Computed values

| compound | space group | case | lab value | method | remark | result |
|---|---|---|---|---|---|---|
| Si6VW2 | #12 | - | - | LDA (VWN) | - | calculated electronic band gap 0.00 eV |
| boron nitride | - | nanosheet | - | HSE | - | valence band maximum below the vacuum level 6.62 eV |
| MoHf2C3 | P63mc | - | - | PET-OMat-S (machine-learned potential) | - | single-crystal elastic constant C44 58.76 GPa |
| potassium thioantimonite | #161 | - | - | GGA-PBEsol | - | hole effective mass (harmonic mean over directions) 3.251 m_0 |
| S2Se2TaW | #156 | - | - | PBE+D3(BJ) | - | mean atomic volume 19.3 Å³ per atom |
| zirconium germanate | #115 | - | - | DFT-LDA | doubtful | relative permittivity εr (electronic contribution, averaged over directions) 5.977; mean long-wavelength refractive index 2.445 |
| Y3GaSb4 | P3m1 | at 8 GPa | - | PET-MAD-S 1.6 (machine-learned potential) | - | mean atomic volume 30.9 Å³ per atom |
| SSeSn | - | nanosheet, +1.5% uniaxial strain in its plane, at right angles to a shortest lattice vector, other dimensions held | - | GGA-PBE | - | mean nearest-neighbour distance 2.655 Å; thickness excluding van der Waals radii 3.052 Å; d_min(S–first shell) 2.624 Å; longest S–X distance (X = first-shell neighbor) 2.648 Å |
| cubic NaAsF6 | Fm-3m | on the lattice of NaPF6 | - | GGA-PBEsol | - | relative permittivity εr (electronic contribution, averaged over directions) 1.806; mean long-wavelength refractive index 1.344; ne − no 0.000 |
| O6PbSrTi2 | #225 | - | - | GGA-PBE | - | unit-cell parameter a 7.912 Å; density ρ 6.524 g/cm^3; mean nearest-neighbour distance 2.142 Å |
| cubic perovskite lead metastannate | #221 | - | PbSnO3 (Fd-3m): band gap 2.8 eV (powder, UV-vis diffuse reflectance) | r²SCAN0 | - | calculated minimum vertical band gap 5.678 eV |
| AlCu2Ni | #10 | +1.2% biaxial strain in the (010) plane | - | optB88-vdW | - | DOS within ~0.2 eV of EF 0.435 states/eV per atom; average vF 5.450 10⁵ m/s; E_strain 2.310 meV/atom; half-trace of the in-plane stress tensor (compression negative) 2.470 GPa |
| Hg5STe4 | #160 | - | - | Stillinger-Weber (force field) | without LO-TO splitting | highest-frequency Γ mode without LO–TO splitting 312 cm⁻¹ |
| GeO8Sn3 | #65 | -2% uniaxial strain along [001] | - | rSCAN | - | calculated electronic band gap 1.40 eV |
| In6P4SbAs | Cm | - | - | MACE-MPA-0+D3(BJ) (machine-learned potential) | - | wavenumber of the lowest-lying optical phonon at the Brillouin zone centre (negative if imaginary) 46.14 cm⁻¹ |
| TaNbCN | Pm | +2% biaxial strain in the (001) plane | - | GGA-PBEsol | - | unit-cell parameter a 5.253 Å; cell parameter along the b axis 2.909 Å; c 5.901 Å; density ρ 11.04 g/cm^3; mean nearest-neighbour distance 2.245 Å; d_min(Nb–first shell) 2.254 Å |
| Al4CuPt | #123 | - | - | rev-vdW-DF2 | - | calculated electronic band gap 0.00 eV |
| AsIn2P | #115 | -1.5% biaxial strain in the (001) plane | - | PET-OMAD-S (machine-learned potential) | - | wavenumber of the lowest-lying optical phonon at the Brillouin zone centre (negative if imaginary) 57.22 cm⁻¹ |
| AuB2Co | #38 | - | - | GGA-PBEsol | - | unit-cell parameter a 3.011 Å; cell parameter along the b axis 3.122 Å; density ρ 11.70 g/cm^3; mean nearest-neighbour distance 1.917 Å |
| GeO4Sn3 | #8 | -1% uniaxial strain along [001] | - | rev-vdW-DF2 | - | longest O–X distance (X = first-shell neighbor) 2.278 Å; mean ε_trans 0.092 % |
| CdMg4SSe4 | #44 | - | - | GGA-PBEsol | - | static dielectric constant κ 7.7 |
| AuF6O2 | #2 | - | - | optB88-vdW | - | DOS within ~0.2 eV of EF 0.912 states/eV per atom |
| Al2GaIn3Sb6 | #115 | +2% biaxial strain in the (001) plane, other dimensions held | - | PW91 | doubtful: so small a gap may close between the k-points | calculated electronic band gap 0.04 eV |
| Cs3KRb2Cl3Br3 | Cmm2 | +2.4% biaxial strain in the (010) plane | - | HSE06@PBE | - | calculated electronic band gap 5.21 eV |
| MoO6W | #129 | at 2.5 GPa | - | GGA-PBE | - | mean atomic volume 14.1 Å³ per atom |
| H6LuO6Y | #174 | - | - | LAK | - | ΔEf -2.15 eV atom⁻¹ |
| CoCuNi | #156 | -3% uniaxial strain along [1-100] | - | EAM (force field) | - | E_strain 6.415 meV/atom; σ (uniaxial, tension positive) -6.026 GPa |
| Br3I3K2Sn | #42 | - | - | GGA-PBE | doubtful | hole effective mass (harmonic mean over directions) 0.834 m_0 |
| AgSn8Sb | C222 | - | - | r²SCAN | doubtful | DOS within ~0.2 eV of EF 0.488 states/eV per atom |
| hexagonal cadmium telluride | - | - | CdTe (F-43m): volume 34.01 Å³/atom (diffraction) | WC | - | mean atomic volume 34.4 Å³ per atom |
| C2NbSi | #156 | - | - | GGA-PBE | - | DOS within ~0.4 eV of EF 0.292 states/eV per atom; GH 78.24 GPa; E_Hill 207.2 GPa; single-crystal elastic constant C11 343.6 GPa; single-crystal elastic constant C12 99.06 GPa; single-crystal elastic constant C13 123.4 GPa |
| MoVS4 | P-6m2 | +2% uniaxial strain along [1-100] | - | PBE+D3(BJ) | - | mean ε_trans -0.351 % |